Simulation summary

tetragonal barium tungstate | r2SCAN0 | atomic volume: 17 Å^3/atom
vanadium fluorophosphate (space group C2/c) | DFT-r2SCAN | atomic volume: 12 Å^3/atom
AlRuO4 (space group P21/c) | DFT-r2SCAN | atomic volume: 10 Å^3/atom
Sr3Au4Sn4 (space group Immm) | DFT-r2SCAN | atomic volume: 26 Å^3/atom
NaNbO(P2O7) (space group P21/c) | DFT-r2SCAN | atomic volume: 15 Å^3/atom
Mg4TeSe2S (space group Pmn21) | r2SCANh | atomic volume: 27 Å^3/atom
ZrGeTe4 (space group Cmc21) | vdW-DF3-opt2 | atomic volume: 29 Å^3/atom; vs experiment: volume 29.04 Å³/atom (150 K, diffraction)
SbTe2 (space group P-3m1) | r2SCAN+rVV10 | atomic volume: 32 Å^3/atom
CaTcO3 (space group Pnma) | DFT-r2SCAN | atomic volume: 12 Å^3/atom; vs experiment: volume 11.53 Å³/atom (4 K, diffraction)
Zr4Ga3Ge (space group Pmm2) | DFT-r2SCAN | atomic volume: 19 Å^3/atom
Y3Ag2 (space group P4/mbm), no spin | r2SCAN+rVV10 | atomic volume: 26 Å^3/atom
LaRh3B2 (space group P6/mmm) | DFT-r2SCAN | atomic volume: 14 Å^3/atom; vs experiment: volume 13.63 Å³/atom (diffraction)
Ac3AlS6 (space group Cmc21) | r2SCAN+rVV10 | atomic volume: 28 Å^3/atom
GdZnSn (space group P63/mmc) | DFT-r2SCAN | atomic volume: 24 Å^3/atom
HfVSi (space group I4/mmm) | DFT-r2SCAN | atomic volume: 16 Å^3/atom
BiInO2 (space group P21/m) | r2SCAN+rVV10 | atomic volume: 17 Å^3/atom
Zr6Nb2O17 (space group C2) | r2SCANh | atomic volume: 11 Å^3/atom
GaAl4Sb5 (space group I-4) | DFT-r2SCAN | atomic volume: 29 Å^3/atom
FeIn3 (space group P42/mnm), spin-unpolarized | DFT-r2SCAN | atomic volume: 21 Å^3/atom
fluorite cadmium(II) fluoride | DFT-r2SCAN | atomic volume: 13 Å^3/atom; vs experiment: volume 13.03 Å³/atom (diffraction)
scandium monotelluride (space group P63/mmc) | r2SCAN+rVV10 | atomic volume: 25 Å^3/atom; vs experiment: volume 24.71 Å³/atom (293 K, diffraction)
CaCdSn (space group P-62m) | DFT-r2SCAN | atomic volume: 26 Å^3/atom
KBa2LaF8 (space group I4/mmm) | DFT-r2SCAN | atomic volume: 19 Å^3/atom
CaAu4Al2 (space group I4/mmm) | DFT-r2SCAN | atomic volume: 18 Å^3/atom